crystal	space group	system	functional	remark	result	experiment
rhombohedral Bi2Te3	R-3m, no. 166	substitutional Mn on the Bi site (Mn_Bi), 1 out of 14	HISS	-	calculated widest gap near the Fermi level 1.006 eV; net spin moment of the cell 4 μB; largest spin moment on one atom 4.645 μB	undoped Bi2Te3 (R-3m): band gap = 0.14 eV (300 K, optical absorption)
KCN6O2	P-1, no. 2	substitutional B on the C site (B_C), 1 out of 4	HSE06	-	calculated widest gap near the Fermi level 2.389 eV; calculated gap between filled and empty levels 1.646 eV; net spin moment of the cell 1 μB; largest spin moment on one atom 0.185 μB	-
AgZn2AlTe4	I-42m, no. 121	-	evGW0@r2SCAN	-	calculated widest gap near the Fermi level 2.129 eV; calculated gap between filled and empty levels 2.129 eV	-
HfSn2GeO8	Cm, no. 8	-	DD-r2SCANH+SOC	-	calculated widest gap near the Fermi level 5.784 eV; calculated gap between filled and empty levels 5.784 eV	-
RbKAgP	P21/m, no. 11	-	HSE06	-	calculated widest gap near the Fermi level 1.808 eV; calculated gap between filled and empty levels 1.808 eV	-
InSb5Te9	P3m1	neutral Te vacancy (site 5 of 9), 45-atom cell	PBEsol0	-	calculated widest gap near the Fermi level 0.659 eV; calculated gap between filled and empty levels 0.659 eV	-
ilmenite-type ZnSiO3	R-3, no. 148	substitutional In on the Si site (In_Si), 1 out of 8	vdW-DF-cx	-	calculated widest gap near the Fermi level 3.367 eV; calculated gap between filled and empty levels 0.000 eV	-
In4Al3P7	R3m, no. 160	neutral O interstitial (O_i), 42-atom supercell	HSE06	-	calculated widest gap near the Fermi level 1.721 eV; calculated gap between filled and empty levels 1.721 eV	-
Sr2SnO4	P42/ncm	P substituting for O (site 2 of 3), 1 in 16	LC-ωPBE	doubtful	calculated widest gap near the Fermi level 5.971 eV	undoped Sr2SnO4 (Cmce): optical gap = 4.6 eV (roughly, at an unstated temperature, by optical absorption)
WO3	Pbcm	-	r²SCAN	doubtful	calculated widest gap near the Fermi level 1.676 eV; calculated gap between filled and empty levels 1.676 eV	WO3 (phase not stated): band gap = 2.8 eV (orthorhombic)
Hf2Pt2S3Se5	-	2D sheet	LDA	-	calculated widest gap near the Fermi level 0.508 eV; calculated gap between filled and empty levels 0.508 eV	-
KAgO2	Pmmm, no. 47	-	HSEsol	-	calculated widest gap near the Fermi level 2.200 eV; calculated gap between filled and empty levels 2.200 eV	-
calcite CaCO3	R-3c	-	vdW-DF-C09	-	calculated widest gap near the Fermi level 5.084 eV; calculated gap between filled and empty levels 5.084 eV	-
AgVF6	C2/m, no. 12	neutral vanadium-site vacancy (v_V), 32-atom supercell	r²SCAN	-	calculated widest gap near the Fermi level 0.225 eV; calculated gap between filled and empty levels 0.000 eV	-
Bi4Si3O12	I-43d, no. 220	-	DD-RSH-CAM	-	calculated widest gap near the Fermi level 6.527 eV; calculated gap between filled and empty levels 6.527 eV	optical gap = 4.35 eV (single crystal, transmission cut-off wavelength)
RbAgZnS2	Cmme, no. 67	neutral S on the Ag site (S_Ag), 40-atom supercell	HSE06	-	calculated widest gap near the Fermi level 2.662 eV; calculated gap between filled and empty levels 0.000 eV	undoped RbAgZnS2 (alloy, I4/mmm): band gap = 2.05 eV (UV-vis diffuse reflectance)
Pb8S5SeTe2	P2/m	neutral Te-on-S antisite (site 3 of 3), 32-atom cell	HSE06	-	calculated widest gap near the Fermi level 0.579 eV; calculated gap between filled and empty levels 0.579 eV	-
ordered Sn0.125Ge0.625Si0.25	Pmm2, no. 25	-	HSE06	-	calculated widest gap near the Fermi level 0.526 eV; calculated gap between filled and empty levels 0.526 eV	-
In2Ga2AlN5	I-4m2, no. 119	neutral H interstitial (H_i), 50-atom supercell	HSE06	-	calculated widest gap near the Fermi level 1.784 eV; calculated gap between filled and empty levels 0.000 eV	-
Cu2HgSiS4	Pmn21	-	LDA	-	calculated widest gap near the Fermi level 0.463 eV; calculated gap between filled and empty levels 0.463 eV	-
Pb7HgTe8	Pmmm, no. 47	substitutional Se on the Te site (Se_Te) (site 1 of 5), 1 out of 16	M06-SX	-	calculated widest gap near the Fermi level 0.588 eV; calculated gap between filled and empty levels 0.588 eV	-
Cu2CdSiSe4	Pmn21	-	PBE0-1/3	-	calculated widest gap near the Fermi level 2.854 eV; calculated gap between filled and empty levels 2.854 eV	-
Cs2Al2P2S	C2/m, no. 12	-	HISS	-	calculated widest gap near the Fermi level 2.904 eV; calculated gap between filled and empty levels 2.904 eV	-
ZnCo2O4	Fd-3m, no. 227	neutral Zn on the Co site (Zn_Co), 28-atom supercell	DD-r2SCANH	-	calculated widest gap near the Fermi level 1.886 eV; calculated gap between filled and empty levels 0.249 eV; net spin moment of the cell 1 μB; largest spin moment on one atom 0.213 μB	ZnCo2O4 (Fd-3m): optical gap = 2.26 eV (film, optical transmission)